DFT results

Crystal & Space group & System & Functional & Remark & Result & experimental value \\
\hline
fcc Cu & - & - & GFN1-xTB (tight binding) & - & average volume per atom 14 Å^3/atom & volume 11.83 Å³/atom (diffraction) \\
InGaN$_2$ (indium gallium nitride) & P3m1 & +2% isotropic strain within the (0001) plane & PBE & - & ε$_{zz}$ (z normal to the (0001) plane) -1.119 % & - \\
chalcopyrite ZnSiAs2 & I-42d & - & PBE & - & computed smallest direct gap 1.134 eV & smallest direct gap 2.13 eV (chalcopyrite, 298 K) \\
LiBe2Ge2 & P4/nmm & - & PET-OMAD-S (machine-learned potential) & - & elastic constant C$_{44}$ 33.27 GPa; Poisson's ratio ν$_H$ in the Hill approximation 0.268; polycrystalline longitudinal elastic wave velocity v$_l$ 5.556 km/s; polycrystalline transverse sound velocity 3.127 km/s; Θ$_D$ (elastic) 427.8 K & - \\
CoNi2CuAl4 & Pmmm & -0.75% uniaxial strain along [001] & PBEsol & - & unit-cell parameter a 2.870 Å; unit-cell parameter b 5.761 Å; c-axis length 5.740 Å; ρ 6.085 g/cc; mean nearest-neighbor separation 2.473 Å; min. Co–1NN distance 2.475 Å & - \\
SnO$_2$ (tin oxide) & P6$_2$22 & - & r2SCAN & - & wavenumber of the lowest-lying optical phonon at the Brillouin zone centre (negative if imaginary) -90.43 cm⁻¹; direction-averaged optical dielectric constant 2.767; directionally averaged long-wavelength refractive index 1.663; Δn (n$_e$ − n$_o$) 0.017 & SnO2 (cassiterite, P42/mnm): refractive index 1.9968 (at 589 nm, anisotropic crystal), size of the birefringence 0.1 (single crystal, natural gem); SnO2 (rutile, P42/mnm): electronic permittivity 4 (directional average) \\
MnRhNiGe (manganese rhodium nickel germanide) & F$\bar{4}$3m & - & r2SCAN & - & DOS within ~0.2 eV of E$_F$ 0.739 states/eV per atom; Fermi velocity averaged over the Fermi surface 3.792 10⁵ m/s; spin polarisation in the vicinity of the Fermi level -45.18 %; highest spin magnetic moment among all atomic sites 3.854 μB & - \\
Co-Cu compound Co$_2$Cu & I4/mcm & under 12 GPa pressure & PET-OMat-S (machine-learned potential) & - & average volume per atom 11 Å^3/atom & - \\
GaAl$_3$N$_4$ (gallium aluminum nitride) & Pm & - & PET-OMAD-S (machine-learned potential) & - & average volume per atom 11 Å^3/atom & - \\
NiAg2Cu4 & I4mm & -1.5% biaxial strain in the (001) plane & PET-OMat-S (machine-learned potential) & - & average volume per atom 13 Å^3/atom & - \\
Pd$_2$InAs (palladium indium arsenide) & Pmn2$_1$ & - & PET-OMat-S (machine-learned potential) & without LO-TO splitting & highest-frequency Γ mode without LO–TO splitting 216 cm⁻¹ & - \\
YTaO2S2 & R-3m & - & PBEsol & - & ΔE$_f$ -2.0 eV per atom & - \\
PbSnI6 & R3 & - & GW (G0W0@PBE) & - & computed smallest direct gap 1.482 eV & - \\
Sc3Al2InN6 & C2/m & - & MACE-MPA-0 (machine-learned potential) & without LO-TO splitting & highest-frequency Γ mode without LO–TO splitting 580 cm⁻¹ & - \\
AlSi$_2$NbO$_8$ & I$\bar{4}$m2 & - & PBEsol & - & electron effective mass m* 1.39 m₀ & - \\
Li$_3$AlAs$_2$Mo$_2$O$_{14}$ & P$\bar{1}$ & uniaxial [001] strain of +2.4% & PBE & - & computed energy gap 2.8 eV & - \\
Pb$_3$Si$_3$N$_8$ & R3 & - & PBEsol & doubtful: the gap is so narrow that the bands may be inverted & electron effective mass m* 0.13 m₀ & - \\
Sn$_3$Si$_2$C$_3$ & P3m1 & - & PBE & - & ρ 5.301 g/cc; mean nearest-neighbor separation 2.077 Å; unit-cell parameter a 3.320 Å; c-axis length 14.71 Å; average first-shell bond length around the Sn site 2.603 Å & - \\
MoReS$_4$ (molybdenum rhenium sulfide) & P$\bar{6}$m2 & - & PBEsol & - & net magnetization 0.0 μB per atom & - \\
NbTaSeTe$_3$ & P3m1 & - & rev-vdW-DF2 & - & ΔE$_f$ -0.5 eV per atom & - \\
Zr-Cu-Sn compound Zr$_5$CuSn$_3$ & P6$_3$/mcm & +3% uniaxial deformation along [0001], cell otherwise fixed & PET-OMat-S (machine-learned potential) & - & E(ε) − E(0) 9.850 meV atom⁻¹; σ (uniaxial, tension positive) 4.959 GPa & - \\
InGaAlAs$_3$ (indium gallium aluminum arsenide) & Imm2 & - & LDA & - & average volume per atom 24 Å^3/atom & - \\
AuGaSSe & - & two-dimensional structure & PET-OMat-S (machine-learned potential) & without LO-TO splitting & highest-frequency Γ mode without LO–TO splitting 260 cm⁻¹ & - \\
MgGeO$_3$ ilmenite & - & - & PBE & - & ρ 4.764 g/cc; mean nearest-neighbor separation 1.925 Å; unit-cell parameter a 5.013 Å; c-axis length 13.93 Å; mean distance d$_{avg}$ of the 3 nearest atoms from the Ge site 1.896 Å & density 4.97 g/cm³ (ilmenite), a = 4.936, c = 13.76 Å (ilmenite) \\